Experimentally, MnS2 (cubic, Pa-3) has a density of 3.463 g/cm³. Calculations on MnS2 (Pa-3) with r²SCAN yield an a-axis lattice constant of 5.526 Å, a density ρ of 4.686 g/cm^3 and an avg. NN distance rNN of 2.248 Å.
Calculations on Rh4Sn3Pb5 (P-43m) (+2.4% uniaxial strain along [110]) with r2SCAN+rVV10+SOC yield an energy relative to the unstrained structure of 1.136 meV per atom and a σ (uniaxial, tension positive) of 1.062 GPa.
Experimentally, unstrained BaSi2 (P-3m1) has a volume of 25.20 Å³/atom (diffraction). Calculations on cubic BaSi2 (uniaxial strain ε = +1% along [001]) with r²SCAN yield an atomic volume of 25.6 Å3/atom.
Calculations on Ti2MoAl5 (I4/mmm) with r²SCAN yield a formation enthalpy of -0.35 eV atom⁻¹.